Within PBEsol, a film with its surfaces parallel to the (010) planes of lead(II) carbonate (~8 Å thick, outermost O replaced by S) is found to have a CBM depth below vacuum of 3.4 eV.

Within HSE06@PBE, a freestanding sheet of orthorhombic stannous sulfide (Pnma, #62) (1L) is found to have a CBM depth below vacuum of 2.9 eV. Experimentally, SnS (Pnma) has an electron affinity of 3.65 eV (single crystal, 300 K, XPS and IPES).

a hexagonal RbPb2AsBr2(11-20) slab (P-6m2, #187) (d_slab = 4.3 Å) was studied in HSEsol, where its CBM depth below vacuum equals 2.9 eV.

an A-type yttrium sesquioxide(0001) slab (P-3m1, #164) (d_slab = 17.3 Å) was studied in PBEsol, where its CBM depth below vacuum equals 2.1 eV. Experimentally, Y2O3 (Ia-3) has an electron affinity of 1.84 eV.

Within HSE06@PBE, a freestanding sheet of monoclinic Bi2SbAsSeTe5 (Pm, #6) (2 layers thick) (remark: doubtful) is found to have a CBM depth below vacuum of 4.3 eV.

Within PBE, the (010) surface of SnGe4STe4 (Cm) (6.3 Å film) is found to have a CBM depth below vacuum of 4.2 eV.

The (010) surface of ZrTiO4 (P21212) (12.8 Å film) was studied in PBE, where its CBM depth below vacuum equals 3.9 eV.

a zinc-blende cadmium(II) selenide(110) slab (d_slab = 6.4 Å) was studied in PBE+D3(BJ), where its CBM depth below vacuum equals 4.1 eV. Measurements on CdSe (P63mc) find an electron affinity of 4.95 eV (approximate value).

The (11-20) surface of Ga2AlPAs2 (P3m1) (7.9 Å film) was studied in PBEsol+D3, where its CBM depth below vacuum equals 4.1 eV.

A sheet of 2H-MoTe2 (P63/mmc) (1 layer) was studied in optB88-vdW, where its CBM depth below vacuum equals 4.0 eV. Experimentally, MoTe2 (P63/mmc) has an electron affinity of 4.14 eV (film, 5.6 nm, UPS valence edge combined with the Tauc gap).

The (010) surface of HfZrO4 (Pmmn) (5.4 Å film) was studied in revPBE, where its CBM depth below vacuum equals 2.0 eV.

The (11-20) surface of Ca2NH (P-3m1) (5.3 Å film) was studied in HSE06, where its CBM depth below vacuum equals 1.7 eV.

a trigonal In3As2Sb(11-20) slab (P3m1, #156) (d_slab = 6.6 Å) was studied in PBE, where its CBM depth below vacuum equals 4.3 eV.

A freestanding sheet of hexagonal boron monophosphide (P6_3/mmc, #194) (2 layers thick) was studied in HSE06, where its CBM depth below vacuum equals 4.7 eV.

A (010) film of CaMgSi (about 9 Å thick) was studied in PBE, where its CBM depth below vacuum equals 3.1 eV.

Within PBEsol, a cubic carbon(001) slab (Ia-3, #206) (8.9 Å thick hydrogen-passivated film) is found to have a CBM depth below vacuum of 0.9 eV.

Within PBEsol, the (11-20) surface of InAlAsSb (R3m) (6.5 Å film) is found to have a CBM depth below vacuum of 4.8 eV.

a monoclinic ordered Ga0.6Al0.4P(010) slab (Cm, #8) (d_slab = 5.7 Å) was studied in PBE, where its CBM depth below vacuum equals 5.1 eV.

Within LDA, a freestanding sheet of hexagonal tungsten(IV) oxide (P6_3/mmc, #194) (1L) is found to have a CBM depth below vacuum of 5.3 eV.

a rhombohedral Sn2CGe(11-20) slab (R3m, #160) (d_slab = 5.8 Å) was studied in LDA, where its CBM depth below vacuum equals 4.4 eV.

Within HSE06@PBE, an orthorhombic ordered Sn0.5Ge0.5N(010) slab (Ima2, #46) (d_slab = 3.8 Å) is found to have a CBM depth below vacuum of 3.6 eV.

A sheet of 3R-MoSe2 (R3m) (1 layer) was studied in HSE06@PBE, where its CBM depth below vacuum equals 3.3 eV.

a monoclinic lithium metatitanate(010) slab (C2/c, #15) (d_slab = 4.3 Å) was studied in PBEsol, where its CBM depth below vacuum equals 3.8 eV.

Within r2SCAN+rVV10, a freestanding sheet of rhombohedral zinc(II) chloride (R-3m, #166) (4 layers thick) is found to have a CBM depth below vacuum of 3.2 eV.

Within PBEsol, a zinc-blende indium mononitride(110) slab (d_slab = 7.0 Å) is found to have a CBM depth below vacuum of 4.7 eV. When InN (P63mc) is measured, the electron affinity is 5.8 eV (approximate).

a rhombohedral ordered Ge0.75Si0.25(11-20) slab (R3m, #160) (7.9 Å thick hydrogen-passivated film) was studied in HSE06@PBE, where its CBM depth below vacuum equals 3.0 eV.

A freestanding sheet of rhombohedral GeSb2STe3 (R3m, #160) (1L) was studied in PBE (remark: doubtful), where its CBM depth below vacuum equals 4.4 eV.

Within PBE0@PBE, a sheet of 10H-PbI2 (P3m1) (1 layer) is found to have a CBM depth below vacuum of 3.2 eV.

a trigonal lanthanum yttriate(11-20) slab (P-3m1, #164) (d_slab = 7.5 Å) was studied in r2SCAN, where its CBM depth below vacuum equals 1.0 eV.

Within PBE, a rhombohedral cadmium scandium indium oxide CdScInO4(11-20) slab (R3m, #160) (d_slab = 5.2 Å) is found to have a CBM depth below vacuum of 4.0 eV.

A freestanding sheet of monoclinic PtP2SnSe6 (C2, #5) (1L) was studied in HSE06@PBE, where its CBM depth below vacuum equals 4.3 eV.

A freestanding sheet of trigonal bismuth(III) iodide (P-31m, #162) (1L) was studied in SCAN, where its CBM depth below vacuum equals 4.0 eV.